formula	symmetry	case	functional	remark	result	measured
rhombohedral YCo3	#166	-1.6% equibiaxial strain in (0001)	DFT (PBEsol)	-	a 4.808 Å; cell parameter along the c axis 24.34 Å; D_calc 8.148 g/cc; average nearest-neighbor distance ⟨dNN⟩ 2.500 Å; minimum first-shell distance around Y 2.776 Å; longest Y bond length in the first coordination shell 3.393 Å	unstrained YCo3 (R-3m): a = 5.018, c = 24.384 Å (diffraction)
cubic CaMgGe	#216	-	DFT (PBEsol)	-	directionally averaged hole effective mass (harmonic mean) 1.027 m_0; Voigt–Reuss–Hill shear modulus 30.46 GPa; VRH Young's modulus 74.32 GPa; elastic stiffness c11 97.92 GPa; elastic stiffness c12 17.39 GPa	-
monoclinic Ta3Nb3C2N4	#8	+2% equibiaxial strain in (001)	PET-OMat-S (machine-learned potential)	-	atomic volume 11.2 Å³ per atom	-
monoclinic MoAlB3	#8	-	DFT (PBEsol)	-	D_calc 5.109 g/cc; average nearest-neighbor distance ⟨dNN⟩ 1.974 Å; a 7.843 Å; b lattice parameter 3.056 Å; cell parameter along the c axis 5.185 Å; lattice angle β of the conventional cell 125.6 °	-
monoclinic IrPt7Si8	#6	-	MACE-MPA-0 (machine-learned potential)	-	atomic volume 15.1 Å³ per atom	-
monoclinic ZrTi3Si3Ge	#6	-	PET-OMAD-S (machine-learned potential)	-	formation energy per atom -0.83 eV/atom	-
trigonal Mg2CdZn3O6	#156	+2% equibiaxial strain in (11-20), other strain components zero	DFT (PBE)	-	directionally averaged hole effective mass (harmonic mean) 1.175 m_0; strain energy Es 8.497 meV/atom; mean in-plane stress σ∥ (positive = tensile) 6.493 GPa	-
tetragonal Ta2Co	#140	-	AM05	doubtful: it includes the strain energy of another functional's geometry	formation energy per atom -0.27 eV/atom	-
CdGeP2 chalcopyrite	-	uniaxial [100] strain of +1.5%	HSE06@PBE	-	computed E_gap 1.50 eV	unstrained CdGeP2 (I-42d): band gap = 1.8 eV (0 K)
trigonal BaSr2Ti3O9	#164	-0.5% equibiaxial strain in (0001)	r2SCAN meta-GGA	-	relative change in the (0001) interplanar spacing 0.298 %	-
B2NP	Pmm2	-	DFT-LDA	-	directionally averaged hole effective mass (harmonic mean) 0.491 m_0	-
monoclinic Sn2OF2	#12	-	DFT-LDA	-	computed min. direct gap 2.389 eV	-
Pb2SeTe	P4/mmm	at 1.5 GPa	r2SCAN meta-GGA	-	a 4.460 Å; cell parameter along the c axis 6.308 Å; D_calc 8.218 g/cc; average nearest-neighbor distance ⟨dNN⟩ 3.154 Å; ⟨d⟩ from the Pb site to its 6 NNs 3.154 Å	-
S	P3121	-	PET-MAD-S 1.6 (machine-learned potential)	doubtful: it relaxed to a cell whose proportions differ from the given one's by over 8%	atomic volume 27.6 Å³ per atom	S (Fddd): volume = 25.78 Å³/atom (diffraction)
monoclinic ordered Sn0.75Ge0.25Te2	#10	-	PBE+D3(BJ)	-	formation energy per atom -0.11 eV/atom	-
Li8IrO6	P63cm	-	DFT (PBE)	doubtful: the k-mesh, or the interpolation on it, may be too coarse	mean density of states in a window of roughly ±0.4 eV centred on EF 0.071 states/eV per atom	-
rhombohedral AlB5N6	#155	-1% equibiaxial strain in (0001)	PBE+D3(BJ)	doubtful	conduction-band effective mass 1.03 m_0	-
orthorhombic TiSnS4	#74	[010]–[001] shear strain: +1.8%	DFT (PBEsol)	-	average nearest-neighbor distance ⟨dNN⟩ 2.454 Å; minimum first-shell distance around Sn 2.543 Å; longest Sn bond length in the first coordination shell 2.616 Å	-
diamond-cubic Ge	-	-	DFT-LDA	-	Voigt–Reuss–Hill shear modulus 49.76 GPa; VRH Young's modulus 121.6 GPa; elastic stiffness c11 121.9 GPa; elastic stiffness c12 48.26 GPa; elastic stiffness c44 60.86 GPa; VRH Poisson's ratio 0.222	shear modulus = 54.5 GPa (isotropic aggregate from single-crystal elastic constants), Young's modulus = 131.6 GPa (isotropic aggregate from single-crystal elastic constants), C11 = 129.8 GPa (diamond structure, elastic wave velocity), C12 = 48.3 GPa (diamond, 300 K), C44 = 67.2 GPa (single crystal), Poisson's ratio = 0.28
Na2CO3	C2/m	+1.5% biaxial strain in the (001) plane, other dimensions held	PET-OMat-S+D3(BJ) (machine-learned potential)	-	strain energy Es 2.314 meV/atom; mean in-plane stress σ∥ (positive = tensile) 2.085 GPa	-
α-Zr	#194	+2% equibiaxial strain in (10-10)	EAM (force field)	-	strain energy Es 8.758 meV/atom; mean in-plane stress σ∥ (positive = tensile) 2.988 GPa	-
tetragonal ordered Sn0.5Ge0.25Si0.25	#115	-	DFT (PBEsol)	-	bulk elastic modulus 57 GPa	-
LaYS3	P3m1	+1% uniaxial strain along [11-20], other dimensions held	MACE-MPA-0+D3(BJ) (machine-learned potential)	-	strain energy Es 0.775 meV/atom; uniaxial stress (+ tensile, − compressive) 1.002 GPa	-
monoclinic LaCN2Cl	#11	+3% equibiaxial strain in (001)	DFT (PBEsol)	-	a 5.467 Å; b lattice parameter 4.104 Å; cell parameter along the c axis 7.289 Å; D_calc 4.428 g/cc; average nearest-neighbor distance ⟨dNN⟩ 1.852 Å; minimum first-shell distance around La 2.554 Å	LaCN2Cl (P21/m): a = 5.33, b = 4.03, c = 7.545 Å (single crystal, 293 K, single-crystal X-ray diffraction, on the paper's own axes)